Compound, Space group, System, Theory, Remark, Result, measured
ZrTaC2, P4/mmm, "[001], [110] shear strain component = +4.5%", DFT (PBEsol), -, frequency of the lowest Γ-point optical mode (negative values denote imaginary frequencies) 187.9 cm-1, -
YScAlN3, C2/m, uniaxial [001] strain of +2.4%, DFT (PBE), -, computed bandgap 0.50 eV, -
WTiSi2, Pmm2, -, TPSS, -, N(E) within ~0.2 eV of EF 0.399 states/eV per atom; mean Fermi speed 5.959 10⁵ m/s, -
6H-PbI2, P3m1, -, HSE03, -, computed Eg (direct) 2.770 eV, PbI2 (P-3m1): band gap = 2.6 eV (300 K)
TiO2, P42/mnm, on the lattice of SnO2, MACE-MPA-0 (machine-learned potential), -, K0 85 GPa, "unstrained TiO2 (rutile, P42/mnm): bulk modulus = 206 GPa"
SiO2, Ibam, at 8 GPa, PET-OMAD-S+D3(BJ) (machine-learned potential), doubtful: it relaxed to a cell whose proportions differ from the given one's by over 8%, atomic volume 10.2 Å³/atom, SiO2 (P3221) at ambient pressure: volume = 12.57 Å³/atom (diffraction)
Sr2CaZr2O7, I4mm, -, rigid-ion Morse (force field), -, atomic volume 14.9 Å³/atom, -
Ga5N2As3, C2, under biaxial strain of -2% in the (100) plane, PET-OMat-S (machine-learned potential), -, total energy per atom referenced to zero strain 7.785 meV/atom; mean in-plane stress σ∥ (positive = tensile) -3.531 GPa, -
NbWSe4, P-6m2, -, GFN1-xTB (tight binding), -, atomic volume 18.3 Å³/atom, -
LaY5Al2O12, Cm, -, r2SCAN meta-GGA, doubtful, direction-averaged hole mass mh (harmonic mean) 1.978 m0, -
Zn2SSe, P3m1, uniaxial [11-20] strain of +0.75%, Stillinger-Weber (force field), -, atomic volume 21.5 Å³/atom, -
Ni2MgSn, Fm-3m, -, MACE-MPA-0 (machine-learned potential), -, modulus of rigidity (Hill average) 47.55 GPa; modulus of elasticity (Hill average) 125.6 GPa; C11 147.2 GPa; C12 101.6 GPa; C44 77.43 GPa; Voigt-Reuss-Hill Poisson ratio ν_VRH 0.321, -